BaZrSb₂O₈ (#164) by HLE16 → calculated band gap 3.0 eV
SiGe₃O₈ (#5) by HSE06 → calculated band gap 5.7 eV
V6IrGe (Pm-3) by SCAN → calculated band gap 0.0 eV
intermetallic Fe₂CoNi₃ (#10), in the Fe₂CoPt₃ lattice by HSE12s → calculated band gap 0.0 eV
NaYO₂ (sodium yttrium oxide) (#160) by r2SCAN → calculated band gap 4.7 eV
Cs₂BiOF₅ (#107), in the Cs₂VOF₅ lattice by r2SCAN → calculated band gap 2.3 eV
antiperovskite Mg₃NBi by HSE06 → calculated band gap 1.3 eV
PbAt₂ (#186), uniaxial strain ε = -1.2% along [112̄0] by rVV10 (remark: doubtful: the cell may not be fully relaxed) → calculated band gap 1.3 eV
Al₆WO₁₂ (aluminum tungsten oxide) (#148), at a pressure of 2 GPa by HSE06 → calculated band gap 4.2 eV
B3 MgTe, uniaxial strain ε = -1% along [110] by HSE06 → calculated band gap 3.2 eV [experiment: unstrained MgTe (zincblende, F-43m): band gap = 3.4 eV (direct, low temperature)]
Au by SCAN+rVV10 → calculated band gap 0.0 eV [experiment: band gap = 0 eV (a metal, no gap)]
TiPdNi₂Ge₂ (titanium palladium nickel germanide) (#99) by LDA → calculated band gap 0.0 eV
Ca₄SnP (calcium tin phosphide) (#123) by PBEsol → calculated band gap 0.0 eV
intermetallic BaCa₂Mg (#123) by LDA → calculated band gap 0.0 eV
intermetallic HfScIn (#129) by HSE06 → calculated band gap 0.0 eV
WC-type RuB by HSE06 → calculated band gap 0.0 eV